tetragonal calcium tungsten oxide was studied in G0W0 with the Bethe-Salpeter equation (from r2SCAN), where its calculated optical gap by G0W0 and the Bethe-Salpeter equation equals 5.18 eV, its energy of the lowest direct exciton by G0W0 and the Bethe-Salpeter equation equals 5.18 eV and its calculated binding energy of the exciton that the optical gap counts equals 1.56 eV.
Within G0W0 with the Bethe-Salpeter equation (from r2SCAN), wolframite indium tantalate (remark: estimated for the indirect exciton, with the direct one at 5.26 eV) is found to have a calculated optical gap by G0W0 and the Bethe-Salpeter equation of 5.06 eV.
gallium niobate (C2/m, no. 12) was studied in G0W0 with the Bethe-Salpeter equation (from r2SCAN) (remark: estimated for the indirect exciton, with the direct one at 4.81 eV), where its calculated optical gap by G0W0 and the Bethe-Salpeter equation equals 4.59 eV.
Within G0W0 with the Bethe-Salpeter equation (from r2SCAN), forsterite (magnesium orthosilicate) (Pnma, no. 62) is found to have a calculated optical gap by G0W0 and the Bethe-Salpeter equation of 7.68 eV, an energy of the lowest direct exciton by G0W0 and the Bethe-Salpeter equation of 7.68 eV and a calculated binding energy of the exciton that the optical gap counts of 0.72 eV. When it is measured, the band gap is 8.8 eV (forsterite, olivine, approximate).
Within G0W0 with the Bethe-Salpeter equation (from r2SCAN), alpha-dibismuth trimolybdenum dodecaoxide is found to have a calculated optical gap by G0W0 and the Bethe-Salpeter equation of 3.68 eV, an energy of the lowest direct exciton by G0W0 and the Bethe-Salpeter equation of 3.71 eV and a calculated binding energy of the exciton that the optical gap counts of 0.50 eV. Measurements on Bi2Mo3O12 (P21/c) find a band gap of 2.88 eV.
ScAsO₃ (P2₁/m, no. 11) was studied in G0W0 with the Bethe-Salpeter equation (from r2SCAN) (remark: estimated for the indirect exciton, with the direct one at 5.63 eV), where its calculated optical gap by G0W0 and the Bethe-Salpeter equation equals 5.30 eV.
Ga₂GeO₅ (P1̄, no. 2) was studied in G0W0 with the Bethe-Salpeter equation (from r2SCAN) (remark: estimated for the indirect exciton, with the direct one at 5.17 eV), where its calculated optical gap by G0W0 and the Bethe-Salpeter equation equals 5.07 eV.
Within G0W0 with the Bethe-Salpeter equation (from r2SCAN), rock-salt magnesia is found to have a calculated optical gap by G0W0 and the Bethe-Salpeter equation of 7.74 eV, an energy of the lowest direct exciton by G0W0 and the Bethe-Salpeter equation of 7.74 eV and a calculated binding energy of the exciton that the optical gap counts of 0.46 eV. As measured, it has a band gap of 7.8 eV.